{"compound": "Cd2MgSeTe2", "space_group": "P3m1", "method": "HSE06 hybrid DFT", "calculated smallest direct gap [eV]": 1.383}
{"compound": "OsSi4P4", "space_group": "P1", "method": "HSE06 hybrid DFT", "calculated smallest direct gap [eV]": 2.619}
{"compound": "SrMo2Si2C", "space_group": "P4/mmm", "method": "SCAN", "density of states within about 0.2 eV of the Fermi level [states/eV per atom]": 0.403}
{"compound": "CaFeO4", "space_group": "I-4", "system": "in the CaRuO4 lattice", "method": "HSE06 hybrid DFT", "calculated band gap [eV]": 3.04}
{"compound": "AuAlS2", "space_group": "C2/c", "system": "(001) biaxial strain, ε = -1.5%", "method": "r2SCAN meta-GGA", "calculated band gap [eV]": 1.09}
{"compound": "RaPdO3", "space_group": "P63mc", "method": "r2SCAN meta-GGA", "mean electronic relative permittivity": 5.239, "long-wavelength refractive index (mean over directions)": 2.289}
{"compound": "Ni2CuAl3", "space_group": "Cmmm", "system": "at 5 GPa", "method": "DFT (PBEsol)", "lowest optical phonon at the zone centre (negative if imaginary) [cm⁻¹]": 85.13}
{"compound": "2H-SiC", "space_group": "P63mc", "system": "+4.5% shear deformation between [1-100] and [11-20]", "experimental value": "unstrained SiC (3C (zinc blende), F-43m): highest zone-centre phonon = 797.5 cm⁻¹ (292 K, FTIR reflectance)", "method": "r2SCAN+D4", "remark": "without LO-TO splitting", "top optical phonon [cm-1]": 853}
{"compound": "ordered RaCu2As0.5P1.5", "space_group": "Amm2", "method": "PET-MAD-S 1.6 (machine-learned potential)", "shear modulus (Hill average) [GPa]": 18.85, "Young's modulus (Hill average) [GPa]": 50.76, "Poisson's ratio (Hill average)": 0.346, "longitudinal speed of sound in a polycrystal [km/s]": 3.403, "transverse speed of sound in a polycrystal [km/s]": 1.649, "elastic Debye temperature [K]": 200.2}
{"compound": "SrZnAs", "space_group": "C2/m", "method": "DFT (PBEsol)", "mean electron mass [m_e]": 0.46}
{"compound": "SrSnF6", "space_group": "R-3m", "method": "TASK", "remark": "doubtful", "hole mass (harmonic mean over directions) [m_e]": 2.832}
{"compound": "Ba3Lu2O6", "space_group": "I4/mmm", "method": "r2SCAN meta-GGA", "hole mass (harmonic mean over directions) [m_e]": 1.550}
{"compound": "AgAlSe2", "space_group": "P3m1", "system": "+0.75% strain applied along the [1-100] axis", "method": "PBE0", "lowest optical phonon at the zone centre (negative if imaginary) [cm⁻¹]": 37.71}
{"compound": "VWGe4", "space_group": "C2/m", "method": "BEEF-vdW", "volume [Å³/atom]": 15.2}
{"compound": "Pb3Ge5", "space_group": "Pmm2", "method": "DFT (PBEsol)", "density of states within about 0.2 eV of the Fermi level [states/eV per atom]": 0.170, "shear modulus (Hill average) [GPa]": 19.08, "Young's modulus (Hill average) [GPa]": 50.33, "Poisson's ratio (Hill average)": 0.319, "longitudinal speed of sound in a polycrystal [km/s]": 3.199, "transverse speed of sound in a polycrystal [km/s]": 1.649}
{"compound": "Na3VS3Se", "space_group": "R3m", "method": "DSH", "calculated band gap [eV]": 5.56}
{"compound": "VWRhNi", "space_group": "Pmmm", "method": "r2SCAN meta-GGA", "lowest optical phonon at the zone centre (negative if imaginary) [cm⁻¹]": 141.7}
{"compound": "CaY3Pt4Zn2", "space_group": "C2", "method": "HSE06 hybrid DFT", "volume [Å³/atom]": 20.7}
{"compound": "CaO", "system": "+3% [110] uniaxial strain, lateral dimensions fixed", "method": "DFT-LDA", "energy relative to the unstrained cell [meV/atom]": 8.143, "uniaxial stress, positive in tension [GPa]": 6.746}
{"compound": "RbMgSbCl6", "space_group": "P312", "method": "r2SCAN meta-GGA", "remark": "without LO-TO splitting", "top optical phonon [cm-1]": 292}
{"compound": "Au2AgCoIn2", "space_group": "P-4m2", "method": "HSE06 hybrid DFT", "remark": "not the ground state", "calculated band gap [eV]": 0.00}
{"compound": "HfCoNiSi2", "space_group": "I-4m2", "method": "GAM", "transverse speed of sound in a polycrystal [km/s]": 3.571, "elastic Debye temperature [K]": 505.4}
{"compound": "V2S5", "space_group": "P21/m", "system": "(001) biaxial strain, ε = +1%", "method": "r2SCAN+rVV10", "energy relative to the unstrained cell [meV/atom]": 1.301, "mean in-plane stress, positive in tension [GPa]": 1.035}
{"compound": "RbAuH2I4", "space_group": "I222", "system": "in the RbAgH2I4 lattice", "method": "optB88-vdW", "lowest optical phonon at the zone centre (negative if imaginary) [cm⁻¹]": -49.51}
{"compound": "Ga3Al3TeSe2S3", "space_group": "P31m", "method": "rVV10", "energy of formation [eV/atom]": -0.72}
{"compound": "LiCuIn2Se4", "space_group": "I-42m", "method": "r2SCAN meta-GGA", "mean electron mass [m_e]": 0.12}
{"compound": "Li2Ni4AsP3", "space_group": "Amm2", "method": "PET-OMat-S (machine-learned potential)", "shear modulus (Hill average) [GPa]": 33.34, "Young's modulus (Hill average) [GPa]": 91.05, "highest zone-centre vibration of the computed cell [cm⁻¹]": 452.6, "energy of mixing from LiNi2P2 and LiNi2As2 in the I4/mmm structure [meV/atom]": 6.285, "Poisson's ratio (Hill average)": 0.366, "longitudinal speed of sound in a polycrystal [km/s]": 5.569}
{"compound": "AuCu3Zn4", "space_group": "P4/mmm", "system": "+3% shear strain between [100] and [001]", "method": "r2SCAN meta-GGA", "lowest optical phonon at the zone centre (negative if imaginary) [cm⁻¹]": 77.06}
{"compound": "ordered Mg0.2Cd0.2Hg0.6S", "space_group": "R3m", "system": "(10-10) biaxial strain, ε = -4.5%", "method": "PBEsol+D3(BJ)", "volume [Å³/atom]": 23.3}
{"compound": "CaLuTeSe", "space_group": "R3m", "method": "HSE06 hybrid DFT", "density of states within about 0.2 eV of the Fermi level [states/eV per atom]": 0.335, "mean Fermi velocity [10⁵ m/s]": 6.643}
{"compound": "ordered Ge0.1Sn0.9", "space_group": "R3m", "system": "(0001) biaxial strain, ε = +3%", "method": "DFT (PBEsol)", "remark": "without LO-TO splitting", "top optical phonon [cm-1]": 197}
{"compound": "Hg4MnSe2Te3", "space_group": "Imm2", "method": "DFT (PBEsol)", "remark": "not the ground state", "energy of formation [eV/atom]": -0.12}